Formula & Space group & observed & Method & Result \\
\hline
Sc5Se6 & C2/m, #12 & - & r2SCAN+rVV10 & formation energy -1.96 eV per atom \\
Ni3Fe4P6O24 & P-1, #2 & volume 11.16 Å³/atom (293 K, diffraction) & r2SCAN+U & volume 10.9 Å³ per atom \\